Computed values

Crystal  Symmetry  Case  Theory  Remark  Result  measured
Ca$_{2}$LaInCu$_{2}$Se$_{6}$  Pm  -  DFT-HSE06  -  volume 24.7 A^3/atom  -
CaScS2  R-3m  -  PET-OMAD-S (machine-learned potential)  -  elastic tensor component C$_{44}$ 68.21 GPa; ν$_{VRH}$ 0.245; polycrystalline longitudinal elastic wave velocity v$_{l}$ 6.819 km/s; transverse acoustic velocity v$_{T}$ in polycrystalline form 3.963 km/s; Θ$_{D}$ (elastic) 489.2 K  -
SrLa$_{2}$Te$_{2}$F$_{4}$  I4/mmm  -  SevenNet-0+D3(BJ) (machine-learned potential)  -  lowest optical phonon frequency at Γ (imaginary shown as negative) 52.78 cm-1  -
CaAu$_{4}$As$_{2}$  R$\bar{3}$m  -  PET-MAD-S 1.6 (machine-learned potential)  -  elastic tensor component C$_{44}$ 8.51 GPa; ν$_{VRH}$ 0.426; polycrystalline longitudinal elastic wave velocity v$_{l}$ 2.824 km/s; transverse acoustic velocity v$_{T}$ in polycrystalline form 1.013 km/s; Θ$_{D}$ (elastic) 126.1 K  -
ZrCu$_{2}$Si  P6$_{3}$/mmc  -  MACE-MPA-0 (machine-learned potential)  -  volume 14.8 A^3/atom  -
hcp Rb  P63/mmc  -  DFT-PBEsol  -  volume 86.6 A^3/atom  Rb (Im-3m): volume = 88.37 Å³/atom (77 K, diffraction)
TaPtSi  Cmcm  -  DFT-HSE06  doubtful: it includes the strain energy of another functional's geometry  relative energy E$_{rel}$ (reference: Pnma structure) 197.0 meV per atom  -
iron(II) sulfate  C2/c  -  PBEsol+DMFT  -  largest persistent d-electron local moment in the paramagnet 3.859 μB; largest instantaneous d-shell magnetic moment 3.878 μB  -
TiSe2  P42/mnm  -  DFT-PBEsol  -  volume 21.9 A^3/atom  TiSe2 (P-3m1): volume = 21.80 Å³/atom (diffraction)
AlCuS$_{2}$  R$\bar{3}$m  cell parameters taken from ScCuS$_{2}$  mBEEF  doubtful  hole effective mass (harmonic mean over directions) 1.006 m₀  unstrained AlCuS2 (I-42d): hole mass = 1.1 m_e (single crystal, heavy holes, topmost valence band V1, from exciton translation mass 1.0-1.3, exciton reflectivity analysis)
Fe$_{2}$Ni$_{2}$OsIr$_{7}$  Cmm2  -  DFT-PBEsol  -  volume 13.0 A^3/atom  -
InAl$_{2}$As$_{3}$  Imm2  +1% uniaxial deformation along [001]  GFN1-xTB (tight binding)  -  volume 22.9 A^3/atom  -
HfTaV2O6  R3  at 15 GPa  DFT-r2SCAN  -  DOS near E$_{F}$ (about ±0.2 eV) 0.313 states/eV per atom; spin polarization P close to the Fermi level 96.33 %; largest local magnetic moment (spin contribution) 2.308 μB  -
anti-CdCl2-type caesium oxide  -  -  PET-OMat-S (machine-learned potential)  without LO-TO splitting  highest phonon wavenumber at q = 0 (without LO–TO splitting) 261 cm-1  -
Hg2Mg3SSe4  R3m  -  DFT-PBEsol  -  volume 26.5 A^3/atom  -
ordered NbS$_{0.5}$Se$_{0.5}$Te  P3m1  P3m1 configuration, 20% heteroatomic pairs  rVV10  -  volume 24.9 A^3/atom  -